Calculated properties

ordered Sc0.5Al0.5N (No. 12), +4.5% shear strain between [010] and [100]
functional: DFT (LDA)
electron effective mass m*: 0.33 m₀

Hf1 Mo1 Nb1 S6, ultrathin sheet
functional: DFT-PBE
work function φ: 5.49 eV

Pt1 Si2 Zr1 (No. 31)
functional: MACE-MPA-0 (machine-learned potential)
average volume per atom: 15.7 Å3/atom

Hf2 P1 (No. 189)
functional: DFT (r2SCAN)
electronic DOS in a window of about ±0.2 eV centered on the Fermi energy: 0.594 states/eV per atom

Cd2 Co3 N2 Ni3 (No. 115)
functional: DFT-PBEsol
heat of formation: -0.08 eV per atom

Hf2 O8 Ti1 Zr1 (No. 25)
functional: DFT-PBEsol
cell parameter a: 3.519 Å
b-axis length: 3.521 Å
c: 10.27 Å
theoretical density: 8.145 g cm⁻³
average nearest-neighbor distance ⟨d_NN⟩: 2.021 Å

Bi2 S1 Se1 Te1, ultrathin sheet, -1.5% biaxial strain in its plane
functional: HSE03
remark: doubtful
valence band maximum below the vacuum level: 6.11 eV

wurtzite AlN (P63mc), +0.5% biaxial strain in the (10-10) plane
functional: revPBE+D3(BJ)
average volume per atom: 10.2 Å3/atom
experimental value: unstrained AlN (P63mc): volume 10.43 Å³/atom (diffraction)